As measured, BiSeI (Pnma) has a smallest direct gap of 1.39 eV (film, room-temperature photoluminescence peak). Within PBEsol+D3(BJ), a nanosheet of monoclinic bismuth selenoiodide (P2_1/m, no. 11) (3L) is found to have a theoretical minimum direct band gap of 1.592 eV.
Mo substituting for Ru in YMnRuC2 (I-4m2) (1 in 5) was studied in GGA-PBEsol, where its a equals 3.617 Å, its unit cell dimension c equals 9.603 Å, its average bond length at the dopant site (4 nearest neighbors) equals 2.028 Å and its ΔV/V (per-atom volumes) equals 1.030 %.
Within HSE12s, a (100) thin film of TiWCu (~8 Å thick, indexed on the ordered crystal's axes, outermost Cu replaced by Pt) is found to have a WF of 4.0 eV.
monoclinic FrRbK2Br4 (P2/m, no. 10) was studied in PET-MAD-S 1.6 (machine-learned potential), where its bulk modulus equals 12 GPa.
Within HSE, a (11-20)-oriented trigonal AuInSb surface (P3m1, no. 156) (film 6.1 angstroms in thickness) (remark: doubtful: it includes the strain energy of another functional's geometry) is found to have a specific surface energy of 0.4 J/m2.
Within PET-MAD-S 1.6 (machine-learned potential), a (010)-oriented orthorhombic TlTaSe3 surface (Pnma, no. 62) (film 7.2 angstroms in thickness) is found to have a specific surface energy of 0.2 J/m2.
A neutral native Te interstitial in rhombohedral Cd4HgZnTe6 (R3, no. 146) (24-atom supercell, referenced to the pure elements) was studied in r²SCAN, where its ΔEf equals 1.7 eV.
a (11-20)-oriented rhombohedral PdNi3 surface (R-3m, no. 166) (film 6.4 angstroms in thickness) was studied in LDA (remark: doubtful: it includes the strain energy of another functional's geometry), where its specific surface energy equals 2.8 J/m2.